{"compound": "wurtzite-stannite CdCu2SiS4", "system": "cadmium-site rhodium (Rh_{Cd}), 1 in 4", "method": "HSE", "remark": "doubtful", "theoretical largest gap near E_F [eV]": 0.927, "experimental value": "undoped CdCu2SiS4 (orthorhombic, Pmn21): band gap = 2.45 eV"}
{"compound": "CuTaO3", "space_group": "C2/m", "system": "S substituting for O (next to 1 Cu and 2 Ta), 8.33% S", "method": "PBEsol0+SOC", "theoretical largest gap near E_F [eV]": 3.301, "theoretical E_LUMO − E_HOMO [eV]": 3.301, "experimental value": "undoped CuTaO3 (R-3c): band gap = 2.23 eV (powder, diffuse reflectance)"}
{"compound": "ordered Sr0.5Ca0.5I2", "space_group": "P2/m, #10", "system": "iodine-site tellurium (Te_{I}) (next to 1 Ca and 2 Sr), 1 in 16", "method": "DD-RSH-CAM", "theoretical largest gap near E_F [eV]": 2.713, "theoretical E_LUMO − E_HOMO [eV]": 2.565, "net spin magnetization integrated over the cell [μ_B]": 1, "largest on-site spin moment [μ_B]": 0.582}
{"compound": "BaSn2O3", "space_group": "Pca21", "system": "neutral O vacancy (site 2 of 3), 24-atom cell", "method": "HSE", "theoretical largest gap near E_F [eV]": 0.731, "theoretical E_LUMO − E_HOMO [eV]": 0.731}
{"compound": "MoCaSr2N4", "space_group": "Pmn2_1, #31", "system": "neutral vacancy on the calcium sublattice (V_{Ca}), 32-atom cell", "method": "HSE", "theoretical largest gap near E_F [eV]": 2.398, "theoretical E_LUMO − E_HOMO [eV]": 0.100, "net spin magnetization integrated over the cell [μ_B]": 2, "largest on-site spin moment [μ_B]": 0.410}
{"compound": "ordered Ga0.8Al0.2Sb", "space_group": "I-4m2, #119", "system": "antimony-site tellurium (Te_{Sb}) (site 1 of 3), 1 in 15", "method": "HSE", "theoretical largest gap near E_F [eV]": 0.783, "theoretical E_LUMO − E_HOMO [eV]": 0.000, "experimental value": "Ga0.8Al0.2Sb (alloy, F-43m): band gap = 0.94 eV (300 K, cast ingot, p-type 8.6e17 to 2.8e18 cm-3, optical)"}
{"compound": "Mg2SiO4", "space_group": "P-3m1", "method": "WC", "theoretical largest gap near E_F [eV]": 4.791, "theoretical E_LUMO − E_HOMO [eV]": 4.791, "experimental value": "Mg2SiO4 (Pnma): optical gap = 8.4 eV (optical absorption and reflectivity)"}
{"compound": "Fr2AgGaF6", "space_group": "Fm-3m", "method": "HISS", "theoretical largest gap near E_F [eV]": 5.779, "theoretical E_LUMO − E_HOMO [eV]": 5.779}
{"compound": "Pb7SSe4Te2", "space_group": "I4mm, #107", "method": "GW (G0W0@r2SCAN)", "theoretical largest gap near E_F [eV]": 0.738, "theoretical E_LUMO − E_HOMO [eV]": 0.738}
{"compound": "Tl5HgNb2S8", "space_group": "C2", "system": "middle pair", "method": "r2SCANh", "theoretical largest gap near E_F [eV]": 2.055, "theoretical E_LUMO − E_HOMO [eV]": 2.055}
{"compound": "cubic SrTiO3", "space_group": "Pm-3m", "system": "Ni substituting for Ti, 7.14% Ni", "method": "B3PW91", "theoretical largest gap near E_F [eV]": 2.878, "theoretical E_LUMO − E_HOMO [eV]": 2.878, "experimental value": "undoped SrTiO3 (perovskite, Pm-3m): band gap = 3.3 eV"}
{"compound": "SnPbAg2Cl6", "space_group": "R3, #146", "method": "DD-PBE0", "theoretical largest gap near E_F [eV]": 4.581, "theoretical E_LUMO − E_HOMO [eV]": 4.581}
{"compound": "ordered Ga0.25Al0.75Sb", "space_group": "Pmm2, #25", "system": "neutral vacancy on the aluminum sublattice (V_{Al}) (site 1 of 2), 32-atom cell", "method": "r²SCAN", "remark": "doubtful: the moment doesn't fit the electron count, so bands are partly filled on this k-mesh", "theoretical largest gap near E_F [eV]": 0.618, "theoretical E_LUMO − E_HOMO [eV]": 0.000}
{"compound": "HgKC2N2I", "space_group": "Cmcm, #63", "system": "mercury-site gallium (Ga_{Hg}), 1 in 6", "method": "HSE", "remark": "doubtful", "theoretical largest gap near E_F [eV]": 1.954}
{"compound": "AuLaS2", "space_group": "R-3m, #166", "system": "gold-site platinum (Pt_{Au}), 1 in 7", "method": "HSE", "remark": "doubtful", "theoretical largest gap near E_F [eV]": 1.551}
{"compound": "ordered Mg0.5Cd0.25Zn0.25S", "space_group": "P3m1, #156", "system": "cadmium-site gallium (Ga_{Cd}) (site 2 of 2), 1 in 6", "method": "HSE", "theoretical largest gap near E_F [eV]": 2.219, "theoretical E_LUMO − E_HOMO [eV]": 0.000}
{"compound": "Sn3Zr2S5Se5", "space_group": "P3m1, #156", "method": "PBE0-1/3", "theoretical largest gap near E_F [eV]": 2.274, "theoretical E_LUMO − E_HOMO [eV]": 2.274}
{"compound": "ordered Sn0.5Si0.5O2", "space_group": "Cmmm, #65", "system": "oxygen-site bromine (Br_{O}) (3-fold site), 1 in 16", "method": "HSE", "theoretical largest gap near E_F [eV]": 1.939, "theoretical E_LUMO − E_HOMO [eV]": 0.000}
{"compound": "cubic perovskite cesium strontium fluoride", "method": "HSE", "theoretical largest gap near E_F [eV]": 8.324, "theoretical E_LUMO − E_HOMO [eV]": 8.324}
{"compound": "half-Heusler IrZrAs", "space_group": "F-43m, #216", "system": "neutral antisite arsenic on the zirconium sublattice (As_{Zr}), 48-atom cell", "method": "HSE", "theoretical largest gap near E_F [eV]": 0.630, "theoretical E_LUMO − E_HOMO [eV]": 0.000}
{"compound": "ReSi5N8", "space_group": "P1, #1", "system": "middle pair", "method": "GGA-PBEsol", "remark": "doubtful", "theoretical largest gap near E_F [eV]": 0.756}
{"compound": "cubic cadmium sulfide", "space_group": "F-43m, #216", "method": "mBJ", "theoretical largest gap near E_F [eV]": 2.602, "theoretical E_LUMO − E_HOMO [eV]": 2.602, "experimental value": "band gap = 2.42 eV (sphalerite, 298 K)"}
{"compound": "Fr3HCl2", "space_group": "P-3m1, #164", "system": "francium-site rubidium (Rb_{Fr}) (next to 3 Cl and 3 H), 1 in 12", "method": "r2SCAN+D3(BJ)", "theoretical largest gap near E_F [eV]": 3.110, "theoretical E_LUMO − E_HOMO [eV]": 3.110}
{"compound": "MgHg2Zn3Te6", "space_group": "P3m1", "system": "Al substituting for Hg (site 2 of 2), 1 in 8", "method": "HSE", "theoretical largest gap near E_F [eV]": 0.988, "theoretical E_LUMO − E_HOMO [eV]": 0.000}